Calculated properties

cobalt blue (CoAl2O4), (001) plane strained biaxially by +3.6%
functional: DFT-PBEsol
remark: without LO-TO splitting
ω_max(Γ): 718 1/cm
lab value: unstrained CoAl2O4 (Fd-3m): highest zone-centre phonon 751 cm⁻¹ (powder, Raman)

InGaAlSb3 [P3m1, no. 156]
functional: MACE-MPA-0 (machine-learned potential)
remark: without LO-TO splitting
ω_max(Γ): 285 1/cm

In2GaAlP4 [P-4m2]
functional: SevenNet-l3i5 (machine-learned potential)
remark: without LO-TO splitting
ω_max(Γ): 402 1/cm

CdCl2-type NiCl2, at p = 1.5 GPa
functional: PBE+D3(BJ)
remark: without LO-TO splitting
ω_max(Γ): 274 1/cm